Calculated properties

Pb<sub>2</sub>RuNbO<sub>6</sub> (No. 124) was studied in MACE-MPA-0 (machine-learned potential), where its volume per atom equals 13 Å3/atom. WMo<sub>3</sub>S<sub>6</sub>Se<sub>2</sub> (No. 6) (uniaxial strain ∥ [010]: +1%) was studied in PBE+D3(BJ), where its volume per atom equals 18 Å3/atom. Ga<sub>2</sub>Al<sub>5</sub>As<sub>5</sub>Sb<sub>2</sub> (No. 160) was studied in PET-OMAD-S (machine-learned potential), where its volume per atom equals 24 Å3/atom. In<sub>4</sub>AlP<sub>4</sub>As (No. 44) was studied in MACE-MPA-0 (machine-learned potential), where its volume per atom equals 26 Å3/atom. Within PBEsol, Sr<sub>2</sub>GeMnO<sub>6</sub> (No. 164) (3 GPa) (remark: not the ground state) is found to have a volume per atom of 12 Å3/atom. Within r2SCAN, RbLiTa<sub>2</sub>O<sub>6</sub> (No. 155) is found to have a volume per atom of 12 Å3/atom. Within PET-OMat-S (machine-learned potential), In<sub>5</sub>Sb<sub>4</sub>Bi (No. 44) (+0.75% (001) biaxial strain) is found to have a volume per atom of 37 Å3/atom. ScHO2 (P63/mmc) was studied in MACE-MPA-0+D3(BJ) (machine-learned potential), where its volume per atom equals 10 Å3/atom. 3R-WS2 (R3m) (-1.6% uniaxial strain along [11-20]) was studied in optB88-vdW, where its volume per atom equals 18 Å3/atom. Experiment gives unstrained WS2 (R3m) a volume of 17.74 Å³/atom (diffraction). hexagonal diamond elemental silicon (No. 194) was studied in PBEsol, where its volume per atom equals 20 Å3/atom. In the lab, Si (Fd-3m) shows a volume of 20.02 Å³/atom (diffraction). Within PBEsol, CoPd (No. 59) (+0.75% (010) biaxial strain) is found to have a volume per atom of 13 Å3/atom. monoclinic CoSb2 (P21/c) (-0.5% uniaxial strain along [100]) was studied in PET-MAD-S 1.6 (machine-learned potential), where its volume per atom equals 20 Å3/atom. Within LDA, Cd<sub>3</sub>F<sub>2</sub>Br<sub>2</sub>Cl<sub>2</sub> (No. 69) (uniaxial strain ∥ [001]: -0.5%) is found to have a volume per atom of 27 Å3/atom. In<sub>3</sub>GaAs<sub>4</sub> (No. 47) (3 GPa) was studied in PBE+D3(BJ), where its volume per atom equals 21 Å3/atom. Within Tersoff (force field), Ge<sub>5</sub>Si<sub>9</sub> (No. 160) (-4.5% (0001) biaxial strain) is found to have a volume per atom of 20 Å3/atom. Within EAM (force field), WMoAl<sub>10</sub> (No. 149) (16 GPa) is found to have a volume per atom of 15 Å3/atom.